- BaFeF4 (I4/mcm, #140): r²SCAN+U maximum local magnetic moment 3.44 Bohr magnetons, net magnetization 0.46 T, energy gain of the FM state over the most stable alternative spin configuration -0.2 meV per magnetic atom [measured: BaFeF4 (Cmc21): ordered moment = 4.2 μB (for Fe)]
- manganese tungstate (MnWO4) (P2/c, #13): r²SCAN maximum local magnetic moment 4.09 Bohr magnetons, net magnetization 0.00 T [measured: ordered moment = 4.5 μB (wolframite, monoclinic P2/c, for Mn, 9 K, neutron diffraction)]
- BaSrMn2O6 (Fm-3m, #225): r²SCAN maximum local magnetic moment 2.36 Bohr magnetons, net magnetization 0.00 T, energy gain of the FM state over the most stable alternative spin configuration -41 meV per magnetic atom
- CrVO4 (P43): r²SCAN+U maximum local magnetic moment 2.34 Bohr magnetons, net magnetization 0.58 T, energy gain of the FM state over the most stable alternative spin configuration 8 meV per magnetic atom [measured: CrVO4 (CrVO4 type, Cmcm): ordered moment = 2.1 μB (for Cr, neutron diffraction)]
- CsMnCrI6 (Cmcm, #63): r²SCAN maximum local magnetic moment 4.42 Bohr magnetons, net magnetization 0.23 T, abs(P(EF)) 100 %, energy gain of the FM state over the most stable alternative spin configuration 2 meV per magnetic atom
- Co2HfSi (P63/mmc): r²SCAN maximum local magnetic moment 0.76 Bohr magnetons, net magnetization 0.00 T, abs(P(EF)) 0.0 %
- Ba2MnPuO6 (Fm-3m, #225): r²SCAN+U maximum local magnetic moment 3.85 Bohr magnetons, net magnetization 0.56 T, energy gain of the FM state over the most stable alternative spin configuration 52 meV per magnetic atom
- Li3Fe2Cr2O8 (C2/m, #12): r²SCAN+U (remark: the magnetic order is undecided) maximum local magnetic moment 3.97 Bohr magnetons, net magnetization 0.00 T, energy gain of the FM state over the most stable alternative spin configuration -34 meV per magnetic atom
- LiMn4Sb3 (I-4m2, #119): r²SCAN+rVV10 maximum local magnetic moment 4.16 Bohr magnetons, net magnetization 0.00 T, energy gain of the FM state over the most stable alternative spin configuration -290.5 meV per magnetic atom
- Ti8O11 (P1, #1): r²SCAN+U maximum local magnetic moment 0.85 Bohr magnetons, net magnetization 0.00 T
- Ni12Ga3Sn (P4/mmm): r²SCAN (remark: the magnetic order is undecided) maximum local magnetic moment 0.42 Bohr magnetons, net magnetization 0.20 T, abs(P(EF)) 62 %, energy gain of the FM state over the most stable alternative spin configuration 0.0 meV per magnetic atom
- LiMnS2 (I-42d): r²SCAN+rVV10 maximum local magnetic moment 3.51 Bohr magnetons, net magnetization 0.00 T, abs(P(EF)) 0.0 %, energy gain of the FM state over the most stable alternative spin configuration -6.9 meV per magnetic atom
- CeCo2Ni3 (Cmmm, #65): r²SCAN maximum local magnetic moment 1.58 Bohr magnetons, net magnetization 0.46 T, abs(P(EF)) 65 %
- Sr4CrOsTc2O12 (P4/m, #83): r²SCAN+U maximum local magnetic moment 2.29 Bohr magnetons, net magnetization 0.00 T
- YFe2 (P63/mmc): PBE maximum local magnetic moment 2.04 Bohr magnetons, net magnetization 0.79 T, abs(P(EF)) 34 %, energy gain of the FM state over the most stable alternative spin configuration 48 meV per magnetic atom [measured: YFe2 (Fd-3m): saturation moment per atom = 0.97 μB; YFe2 (cubic, Fd-3m): ordered moment = 1.77 μB (for Fe, from net magnetization and neutron Y moment)]
- RbFe2F7 (P-62m): r²SCAN+U maximum local magnetic moment 3.81 Bohr magnetons, net magnetization 0.00 T, energy gain of the FM state over the most stable alternative spin configuration -82 meV per magnetic atom